Simulation summary

| compound | symmetry | functional | result | experiment |
|---|---|---|---|---|
| (H3O)2SiF6·2H2O | P21/c | r2SCAN+rVV10 | mean electron effective mass 0.56 electron masses | - |
| ZrNb4Mn5 | P4/mmm | DFT (r2SCAN) | mean interband ε2 from 800 to 2500 nm 39 | - |
| defect chalcopyrite CdAl2S4 | - | DFT (r2SCAN) | bulk modulus 44 GPa | bulk modulus 44.6 GPa (powder, high-pressure X-ray diffraction) |
| Ba2Mg2As3 | C2/m | r2SCAN+rVV10 | elastic constant (C11) 98.8 GPa; elastic constant (C12) 22.2 GPa; elastic constant (C13) 23.2 GPa; elastic constant (C22) 90.3 GPa; elastic constant (C23) 30.1 GPa; elastic constant (C33) 79.7 GPa | - |
| ScTa(PO4)2(SO4) | Cc | DFT (r2SCAN) | electrons per atom (filled shells, S 3p) 1.2; band centre from the valence band top (filled shells, S 3p) -7.01 eV; electrons per atom (filled shells, O 2p) 4.9; band centre from the valence band top (filled shells, O 2p) -3.20 eV | - |
| KMnNpO6 | P312 | r2SCAN+U | mean Bader basin volume (K) 20.7 Å³; mean Bader basin volume (Mn) 6.8 Å³; mean Bader basin volume (Np) 13.6 Å³; mean Bader basin volume (O) 15.8 Å³ | - |
| RaBi2F8 | C2/m | DFT (r2SCAN) | electron density of states mass 1.4 m_e; effective density of conduction states at 300 K 4.3e+19 per cm³; distance to the next conduction band 0.98 eV; hole mass 1.7 m_e; hole density of states mass 2.7 m_e; effective density of valence states at 300 K 1.1e+20 per cm³ | - |
| Sr2Ni3CuGe2 | P3m1 | DFT (r2SCAN) | width of hyperbolic range 0.60 eV; mean interband ε2 from 800 to 2500 nm 13 | - |
| NbV2Sb | Ama2 | DFT (r2SCAN) | field gradient Vzz (Nb) 2.51 ×10²¹ V/m²; field gradient's asymmetry (Nb) 0.55; quadrupole coupling size (Nb) 19.4 MHz; highest NQR line (Nb) 3.15 MHz; field gradient Vzz (Sb) 3.06 ×10²¹ V/m²; field gradient's asymmetry (Sb) 0.16 | - |
| Ti3TeO8 | P1 | DFT (r2SCAN) | mean Bader charge (Ti) 2.28 e; mean Bader charge (Te) 2.51 e; mean Bader charge (O) -1.17 e | - |
| FeRh3Al4 | P4/mmm | DFT (r2SCAN) | electrons per atom (filled shells, Fe 3d) 7.0; band centre from the Fermi level (filled shells, Fe 3d) -1.86 eV; electrons per atom (filled shells, Rh 4d) 8.5; band centre from the Fermi level (filled shells, Rh 4d) -3.36 eV; electrons per atom (filled shells, Al 3p) 2.1; band centre from the Fermi level (filled shells, Al 3p) -4.46 eV | - |
| Rh10GeAs4 | R-3m | DFT (r2SCAN) | mean interband ε2 from 800 to 2500 nm 16 | - |